crystal, symmetry, system, measured, method, remark, result
Mg2C3 (dimagnesium tricarbide), C2/m, "+3% biaxial strain in (100), no Poisson relaxation", -, LDA, without LO-TO splitting, ω_max(Γ) 1708 1/cm
NbMoAg2Al4, P-4m2, on the lattice of NbMoCu2Al4, -, PBEsol, -, electronic density of states near the Fermi level (within about 0.2 eV) 0.633 states/eV per atom
Al1 B1 N1 P1, P3m1, uniaxially strained by -2% along [1-100], -, HSE06, -, theoretical Eg (direct) 2.172 eV
Al1 In3 P4, R3m, -, -, r2SCAN, -, calculated density 4.216 g/cc; mean nearest-neighbor separation 2.480 Å; unit-cell parameter a 4.098 Å; unit-cell edge length c 40.23 Å; average distance from the P site to its 4 nearest neighbors 2.512 Å
Ag1 Ca1 Si2 Zn1, I-4m2, -, -, HSE06, -, electronic density of states near the Fermi level (within about 0.2 eV) 0.157 states/eV per atom
SrO, Pm-3m, -, SrO (Fm-3m): volume 17.18 Å³/atom (diffraction), LDA, -, volume per atom 14 Å^3/atom
Be1 Cd2 Mg1 Se2 Te2, Cmm2, -, -, AM05, -, electron effective mass m* 0.14 mₑ
Au1 Mn1 Pt1 Rh1, Pmmm, -, -, PBEsol, -, electronic density of states near the Fermi level (within about 0.4 eV) 0.957 states/eV per atom; Hill-averaged shear modulus GH 85.56 GPa; E_VRH 226.4 GPa; highest phonon frequency at q = 0 for the cell used in the calculation 220.0 1/cm; highest spin moment of any atom 3.713 Bohr magnetons; νH 0.323
Cu2Sc2S3Te, C2, -, -, PBEsol, -, volume per atom 19 Å^3/atom
Ca1 Ge1 Se1 Te1, P2/m, -, -, PBEsol, -, E_form -0.9 eV atom⁻¹
Al3 P1 Sb2, I-4m2, +0.5% isotropic strain within the (110) plane, -, r2SCAN, -, "frequency of the lowest Γ-point optical mode (negative values denote imaginary frequencies) 67.76 1/cm; lattice thermal conductivity at 300 K, averaged over x, y and z 32.13 W m-1 K-1; lattice contribution to the thermal conductivity normal to the c axis at 300 K 35.83 W m-1 K-1; Tr(κL)/3 at 300 K with zero isotopic mass variance 32.95 W m-1 K-1"
FeGa2Si, P63/mmc, "-3.6% biaxial strain in the (0001) plane, other dimensions held", -, HISS, -, frequency of the lowest Γ-point optical mode (negative values denote imaginary frequencies) 125.3 1/cm
Cr1 Ge1 Sn1, I4mm, -, -, PBEsol, doubtful: it relaxed to a cell whose proportions differ from the given one's by over 8%, volume per atom 16 Å^3/atom
Lu3 Sc1 Zr2, P-62m, -, -, optB88-vdW, -, electronic density of states near the Fermi level (within about 0.2 eV) 1.504 states/eV per atom
Ga1 Y1 Zn1, P63mc, under 8 GPa, -, HSE12, without LO-TO splitting, ω_max(Γ) 244 1/cm
CaTi2O4-type magnesium aluminium oxide, -, -, "MgAl2O4 (spinel, Fd-3m): refractive index 1.715 (at 589 nm)", HSE06+BSE, -, BSE refractive index at 589 nm 1.794